Within r²SCAN, Ti₂CdN (space group P6₃/mmc) is found to have an atomic volume of 14.2 Å³ per atom.
Experimentally, Cu2ZnSnS4 (I-4) has a volume of 20.02 Å³/atom (293 K, diffraction). wurtzite-stannite CZTS was studied in r²SCAN, where its atomic volume equals 19.8 Å³ per atom.
CsCuTe₃ (space group C2/c) was studied in HSE, where its atomic volume equals 37.2 Å³ per atom.
Within r²SCAN, Ba3ZnNb2O9 (space group P-3m1) is found to have an atomic volume of 13.8 Å³ per atom.
Within r²SCAN, Cu2SnTeSe2 (space group Imm2) is found to have an atomic volume of 25.0 Å³ per atom.
Experiment gives Ta (Im-3m) a volume of 18.06 Å³/atom (diffraction). Within r²SCAN, bcc tantalum (NSP calculation) is found to have an atomic volume of 18.1 Å³ per atom.
ordered In₀.₅Al₀.₅Bi (space group I-42d) was studied in r²SCAN+rVV10, where its atomic volume equals 34.7 Å³ per atom.
LuScN₂ (space group R-3m) was studied in PBE0, where its atomic volume equals 12.4 Å³ per atom.
Within r²SCAN, CaTi₅O₁₁ (space group Pnma) is found to have an atomic volume of 11.9 Å³ per atom.
Ti3Ru4Si (space group R-3m) was studied in r²SCAN, where its atomic volume equals 13.9 Å³ per atom.
InAsSe (space group Pnma) was studied in r²SCAN+rVV10, where its atomic volume equals 26.5 Å³ per atom.
Experiment gives K3BP2 (C2/c) a volume of 29.20 Å³/atom (diffraction). K₃BP₂ (space group C2/c) was studied in r²SCAN, where its atomic volume equals 29.0 Å³ per atom.
Ge₃Te₄ (space group R-3m) was studied in rev-vdW-DF2, where its atomic volume equals 27.6 Å³ per atom.
MnCoAs (space group Pnma) was studied in r²SCAN, where its atomic volume equals 13.3 Å³ per atom.
BaNi₂P₂ (space group I4/mmm) was studied in r²SCAN, where its atomic volume equals 18.4 Å³ per atom.
Cu₂HgSnTe₂S₂ (space group Fmm2) was studied in r²SCAN+rVV10, where its atomic volume equals 25.2 Å³ per atom.